DFT results

With DFT-PBEsol, we obtain for In2AlAsSb2 in #156 (+2% biaxial strain parallel to (0001)) a computed band gap of 0.00 eV.
Calculations on Sc2InGaO6 in #164 with r2SCANh yield a computed band gap of 3.33 eV.
Calculations on Hf2Si2SO7 in #8 (+5.4% [100]/[010] shear strain) with DFT-r2SCAN yield a computed direct band gap of 4.198 eV.
With PET-OMat-S (machine-learned potential), we obtain for RhCo2Ni in #156 an E_f of 0.04 eV/atom.
With DFT-PBEsol, we obtain for CdBe3Se2Te2 in Pm a theoretical density of 5.167 g/cc, a mean nearest-neighbour (NN) spacing of 2.325 Å, a lattice constant a of 6.899 Å, a lattice parameter b of 3.950 Å, a length of lattice vector c of 6.933 Å and an angle between the a and c axes of the conventional cell of 110.0 deg.
With rev-vdW-DF2, we obtain for WMoSe3Te in P3m1 (+1.6% biaxial strain in the (0001) plane) a lattice constant a of 3.415 Å, a length of lattice vector c of 13.20 Å, a theoretical density of 8.030 g/cc, a mean nearest-neighbour (NN) spacing of 2.590 Å, a shortest bond length from W to its first coordination sphere of 2.560 Å and a longest center-to-vertex distance in the W coordination polyhedron of 2.726 Å.
With DFT-PBE, we obtain for Na2LiNbO4 in #187 an E_f of -1.86 eV/atom.
With MACE-MPA-0 (machine-learned potential), we obtain for Ti3Cu2Al2 in #107 a lowest q = 0 optical phonon frequency ν_opt (minus sign if imaginary) of 91.53 cm^-1.
Calculations on LaNi2Ge2 in #139 with DFT-r2SCAN yield a lowest q = 0 optical phonon frequency ν_opt (minus sign if imaginary) of 22.55 cm^-1.
With HSE06@PBE, we obtain for Rb2SnF6 in P-3 (+1.8% shear strain between [0001] and [1-100]) a computed direct band gap of 7.492 eV.
With DFT (LDA), we obtain for CdSb in #61 a lattice constant a of 6.389 Å, a lattice parameter b of 8.155 Å, a length of lattice vector c of 8.471 Å, a theoretical density of 7.048 g/cc and a mean nearest-neighbour (NN) spacing of 2.774 Å. Experiment gives it a = 6.471, b = 8.253, c = 8.526 Å (quoted from Almin, on the paper's own axes) and a density of 6.92 g/cm³ (300 K).
With DFT-r2SCAN, we obtain for rhombohedral KNbO3 in #160 (remark: doubtful) a mean nearest-neighbour (NN) spacing of 2.067 Å.